Computed values

Q: What does r2SCAN meta-GGA give for tetragonal AlSr2BaO4F (I4/mcm) (temperature: 600, carriers: electrons, doping: 19)?
A: The ratio of the maximum n-type power factor along the best axis to the worst-axis power factor at the same carrier concentration (AMSET, 600 K) is 1.6, the maximum figure of merit zT under electron doping at 600 K using an assumed lattice thermal conductivity is 0.17, the electron deformation potential is 1.2 eV, the ε_inf specified in the AMSET settings is 3.3, the static dielectric constant used in AMSET is 13.3 and the effective polar phonon energy is 51 meV.

Task: estimate the r2SCAN meta-GGA result for orthorhombic Au2SrGeSe4 (I222).
Answer: volume per atom 27.4 Å^3/atom

Task: estimate the r2SCAN meta-GGA result for monoclinic NbYCa2O6 (P2_1/c).
Answer: maximum directional lattice thermal conductivity at 300 K from the Boltzmann transport equation with r2SCAN 2.96 W/mK

Q: What does r2SCAN meta-GGA give for the (100) surface of tetragonal Sn2CdMgP4 (I-4)?
A: The surface energy per unit area is 0.77 J m-2.

Q: What does G0W0 with spin-orbit coupling give for beta-barium orthotitanate?
A: The calculated Eg is 6.41 eV.

Task: estimate the Boltzmann equation in r2SCAN+U result for LaMoO3 (Pnma) (temperature: 300) (remark: without scattering by spins).
Answer: κl,avg at T = 300 K from r²SCAN+U 5.20 W/mK, lattice thermal conductivity along the least conductive direction at 300 K (BTE, r2SCAN+U) 5.02 W/mK and ratio of maximum to minimum directional lattice thermal conductivity at 300 K from the Boltzmann transport equation with r2SCAN+U 1.08

Q: What does HSE06 hybrid DFT give for defect-spinel aluminium sulfide?
A: The net magnetization is 0.00 Bohr magnetons per atom.

Task: estimate the r2SCAN meta-GGA result for tetragonal La4PbTe3 (I4/mmm).
Answer: volume per atom 34.9 Å^3/atom

Task: estimate the phonons at Γ and the response to a field (r2SCAN+rVV10) result for monoclinic Bi2OS2 (C2/m).
Answer: static dielectric constant used in AMSET 34.4 and effective polar phonon energy 34 meV

Task: estimate the r2SCAN meta-GGA result for orthorhombic RhScSi (Pnma) (no spin).
Answer: ρ_calc 6.12 g/cm³, atomization energy per atom 5.89 eV per atom and DOS at the Fermi level 0.348 per eV per atom

Q: What does r2SCAN+U give for MnFeSiO4 (Pnma)?
A: The volume per atom is 11.4 Å^3/atom.

Task: estimate the r2SCAN+U result for monoclinic PtCu2Y2SrBa2O10 (C2/m) (remark: without scattering by spins).
Answer: κph,a (300 K, r2SCAN+U BTE) 3.70 W/mK, r2SCAN+U phonon thermal conductivity in the b direction at 300 K from the Boltzmann transport equation 4.47 W/mK, r²SCAN+U Boltzmann transport lattice thermal conductivity κ_lat along [001] at 300 K 3.79 W/mK, largest principal value of the r2SCAN+U BTE lattice thermal conductivity tensor at 300 K 4.47 W/mK and directionally averaged isotopically pure lattice thermal conductivity κ_lat at 300 K from the Boltzmann transport equation with r²SCAN+U 3.89 W/mK

When In3GaAs4 (alloy, F-43m) is measured, the band gap is 0.57 eV (13 K, photoluminescence).
Q: What does r2SCAN+rVV10 give for luzonite-type In3GaAs4 (P-43m)?
A: The calculated Eg is 0.24 eV.

Task: estimate the Boltzmann equation in r2SCAN result for rhombohedral PdCa4O6 (R-3c).
Answer: proportion of κL due to wave-like phonon tunnelling at 300 K (Boltzmann equation, r2SCAN) 13.91 %, lattice thermal conductivity anisotropy κ_max/κ_min at 300 K (r2SCAN) 1.58, r2SCAN phonon thermal conductivity κph in the direction of poorest heat conduction at 300 K 3.45 W/mK, mean relative phonon linewidth at 300 K (r2SCAN) 2.1 % and κl,avg (300 K, phonon BTE, r2SCAN) 4.11 W/mK

Q: What does r2SCAN meta-GGA give for Li3BiS3 (R-3)?
A: The static dielectric constant is 21.1.

Q: What does r2SCAN+U give for BaSrMn2O6 (P63/mmc)?
A: The bulk modulus B0 is 134 GPa.

Task: estimate the r2SCAN+rVV10 result for rhombohedral BiAlCdTe (R3m).
Answer: calculated smallest valence-to-conduction band separation at the same k-point 0.43 eV

Task: estimate the HSE06 hybrid DFT result for tetragonal Sn2MnO6 (P4_2/mnm).
Answer: volume per atom 11.0 Å^3/atom

Q: What does r2SCAN meta-GGA give for hexagonal Al4Ti8C3O (P6_3/mmc)?
A: The volume per atom is 13.6 Å^3/atom.

Q: What does r2SCAN with the gap of HSE06, with independent particles give for tetragonal SrC2 (I4/mmm) (gap: HSE06, wavelength: 225, period: 100, width: 30, height: 150)?
A: The real part of the film's complex refractive index at 225 nm is 2.20 and the extinction coefficient κ of the film at a wavelength of 225 nm is 0.34.

Task: estimate the r2SCAN's bands fitted to HSE06's (with spin-orbit coupling) result for tetragonal AgYTe2 (P-42_1m) (temperature: 300, bands: hse06, doping: 20).
Answer: band gap (+) or band overlap (−) of the band structure used, in HSE06 with SOC 1.38 eV

Q: What does r2SCAN+rVV10 give for SnSiTe3 (P-31m)?
A: The bulk modulus B0 is 26 GPa.

Q: What does r2SCAN+DMFT at 600 K with a fixed double counting, paramagnetic, from the conductivity under 0.5 eV give for rhombohedral Al3Fe14Dy2 (R3m) (double counting: fixed, bands: r2scan, kelvin: 600, wavelength: 5000)?
A: The ħω_p (DMFT, σ(ω) integrated from 0 to 0.5 eV) is 4.07 eV.

Q: What does r2SCAN meta-GGA give for orthorhombic Al3CuNi4 (Cmmm)?
A: The ρ_calc is 6.86 g/cm³, the energy above the convex hull of competing phases is 9 meV per atom, the atomization energy per atom is 4.68 eV per atom and the DOS at the Fermi level is 0.51 per eV per atom.

Q: What does DFT (PBEsol) give for ScVSi (P4/nmm)?
A: The net magnetization is 0.12 Bohr magnetons per atom.

In experiments on CdS (phase not stated), the ionisation energy is 7.26 eV (photothreshold).
Task: estimate the r2SCAN meta-GGA result for the (11-20) surface of hexagonal cadmium sulphide (CdS) (P6_3mc).
Answer: valence band maximum below the vacuum level 6.27 eV

Task: estimate the r2SCAN, from the Fermi surface result for rhombohedral BiGe4Te5 (R-3m).
Answer: average plasma frequency 4.86 eV

Task: estimate the r2SCAN meta-GGA result for monoclinic ZrYF7 (P2_1).
Answer: ε∞ (r2SCAN) 2.22

Task: estimate the r2SCAN+rVV10 result for orthorhombic Ti3Y2O9 (Pna2_1).
Answer: ΔHf -3.59 eV per atom

Task: estimate the r2SCAN meta-GGA result for Th2C (R-3m).
Answer: ρ_calc 10.51 g/cm³, atomization energy per atom 6.75 eV per atom and DOS at the Fermi level 0.74 per eV per atom

In the lab, CsCl (Pm-3m) shows a highest zone-centre phonon of 101 cm⁻¹ (film, far-infrared transmission).
Task: estimate the PBE0 result for alpha-CsCl (Pm-3m) (remark: without LO-TO splitting).
Answer: top zone-centre optical mode 81 1/cm

Q: What does r2SCAN meta-GGA give for the (1-10) surface of triclinic InRhCa4 (P-1)?
A: The surface energy per unit area is 0.55 J m-2.